PBEsol+SOC predicts that AlIrCoTi (Pmmm, orthorhombic) has a calculated E_gap of 0.00 eV.
PBEsol gives ZrVNb2N4 (Pmm2) a bulk modulus of 312 GPa.
Stillinger-Weber (force field) predicts that ordered ZnS0.2Se0.8 (I-4, tetragonal) has a bulk modulus of 72 GPa.
LDA predicts that Pd4V3Ta (I4mm, tetragonal) (remark: doubtful: it includes the strain energy of another functional's geometry) has an enthalpy of mixing ΔH_mix from the P4/nmm end members TaPd and VPd of 19.92 meV per atom.
PET-OMAD-S (machine-learned potential) gives Cd3PbSe2Te2 (Cm, monoclinic) a mean atomic volume of 32.0 Å³ per atom.
PBEsol+D3(BJ) gives magnesium metagermanate (MgGeO3) (R32, rhombohedral) (lattice parameters set to MgSiO3 values) a calculated Eg (direct) of 4.124 eV. Experiment gives unstrained MgGeO3 (Pbca) an optical gap of 5.68 eV (polycrystal, 295 K, diffuse reflectance).
r2SCAN+rVV10 predicts that C38-type manganese aluminum germanide (+2% (110) biaxial strain) has a mean atomic volume of 15.2 Å³ per atom. As measured, unstrained MnAlGe (P4/nmm) has a volume of 15.15 Å³/atom (diffraction).
PBEsol gives ordered Mg0.2Zn0.8Se0.6Te0.4 (Cm, monoclinic) a frequency of the lowest Γ-point optical mode (negative values denote imaginary frequencies) of 46.40 cm-1.
HSE06 gives K2CsOI (P4/mmm, tetragonal) a calculated E_gap of 1.63 eV.
vdW-DF2 predicts that Ga2PAs (P3m1) (-0.5% biaxial strain in the (0001) plane) has an elastic strain energy of 0.537 meV per atom and an avg. in-plane stress (+ = tension) of -0.725 GPa.
HSE06 predicts that Ti5Al2 (C2/m) (at 6 GPa) has a mean atomic volume of 15.8 Å³ per atom.
r²SCAN predicts that A15 niobium-germanium (Pm-3n, cubic) (uniaxial strain ∥ [001]: -1.5%) has a mean atomic volume of 17.0 Å³ per atom. In experiments on unstrained Nb3Ge (Pm-3n), the volume is 17.25 Å³/atom (diffraction).
HISS predicts that AlZnPdRh (P4mm, tetragonal) (at 3 GPa) has an electronic DOS in a window of about ±0.2 eV centered on the Fermi energy of 0.193 states/eV per atom and an avg. Fermi velocity vF of 8.610 10⁵ m/s.
HSE06 predicts that Ir2HfSc2 (P-3m1, trigonal) has a frequency of the lowest Γ-point optical mode (negative values denote imaginary frequencies) of 123.5 cm-1.
MACE-MPA-0 (machine-learned potential) predicts that ordered Zn0.2Cd0.8S0.2Se0.8 (Imm2, orthorhombic) ([100], [010] shear strain component = +4.5%) has an elastic strain energy of 1.477 meV per atom and a τ_shear of 0.372 GPa.
AM05 predicts that Cs2SeN2 (R-3m, rhombohedral) has a ΘD (elastic) of 150.4 K.